DFT results

r²SCAN+rVV10 predicts that a (011̄5)-oriented AlSbO₃ surface (space group #160) has a surface energy of 1.11 J/m2.
r²SCAN+rVV10 predicts that rock-salt MgS (space group #225) has a bulk modulus of 82 GPa. Experiment gives it a bulk modulus of 78.9 GPa (powder, high-pressure equation of state).
an optimally tuned hybrid (PBE-based, with a spin-orbit correction) predicts that Cu3PS4 (space group Pmn21) has a calculated excess of the least direct gap over the band gap, by the optimally tuned hybrid of 0.08 eV.
DFT-r2SCAN gives FeBeB (space group Pnma) a calculated band gap of 0.00 eV.